Simulation summary

demicheleite-(Cl) (BiSCl) (space group Pnma), +0.5% biaxial strain in the (001) plane
functional: DFT (LDA)
volume: 24.4 Å³ per atom
observed: unstrained BiSCl (Pnma): volume 25.33 Å³/atom (diffraction)

CsTlPb2F6 (space group R3), -0.5% biaxial strain in the (0001) plane
functional: DFT (PBE)
lattice constant a: 6.863 Å
lattice constant c: 16.52 Å
density: 6.398 g/cm³
mean distance to the nearest neighbour: 2.512 Å
shortest distance from Cs to its first shell of neighbours: 3.036 Å
longest distance from Cs to its first shell of neighbours: 3.201 Å

ordered Pt₂Ge₀.₇₅Si₀.₂₅ (space group P-6m2, No. 187)
functional: MACE-MPA-0 (machine-learned potential)
energy of formation: -0.32 eV per atom

SnCoFeMn (space group F-43m, No. 216), -1.5% uniaxial strain along [110]
functional: DFT (PBEsol)
density of states within about 0.2 eV of the Fermi level: 0.802 states/eV per atom
mean Fermi velocity: 1.583 10⁵ m/s
spin polarisation near the Fermi level: 70.09 %
largest spin moment on one atom: 2.808 μB
energy relative to the unstrained cell: 1.973 meV/atom
uniaxial stress, positive in tension: -3.202 GPa

Ni₆CoMn (space group P4/mmm, No. 123), +0.8% biaxial strain in the (001) plane
functional: optB88-vdW
density of states at the Fermi level: 1.247 states/eV per atom
spin polarisation near the Fermi level: -61.03 %
largest spin moment on one atom: 3.255 μB

PbCaF₄ (space group R-3m, No. 166)
functional: WC
elastic Debye temperature: 292.3 K

Hg2Zn3S4Se (space group Imm2), +3% shear strain between [100] and [010]
functional: DFT (PBEsol)
hole mass (harmonic mean over directions): 0.166 m_e
energy relative to the unstrained cell: 0.907 meV/atom
shear stress: 0.437 GPa

Zn₂Ag₃Zr₃ (space group Pmm2, No. 25), on the lattice of Zr3Ag3Hg2
functional: DFT (LDA)
computed band gap: 0.00 eV

Cd2SSe (space group P-4m2), +3% biaxial strain in the (001) plane, other dimensions held
functional: DFT (PBEsol)
mean distance to the nearest neighbour: 2.613 Å
shortest distance from Cd to its first shell of neighbours: 2.593 Å
longest distance from Cd to its first shell of neighbours: 2.674 Å

B₆N₃AsP₂ (space group Cm, No. 8), +1% biaxial strain in the (001) plane
functional: MACE-MPA-0 (machine-learned potential)
volume: 9.4 Å³ per atom

Ni₂Pt₃CoFe₂ (space group Pmm2, No. 25)
functional: EAM (force field)
shear modulus (Hill average): 48.96 GPa
Young's modulus (Hill average): 135.5 GPa

fcc In
functional: r2SCAN+rVV10
density of states within about 0.2 eV of the Fermi level: 0.425 states/eV per atom
mean Fermi velocity: 15.39 10⁵ m/s
elastic constant C11: 45.31 GPa
elastic constant C12: 47.56 GPa
elastic constant C44: 8.43 GPa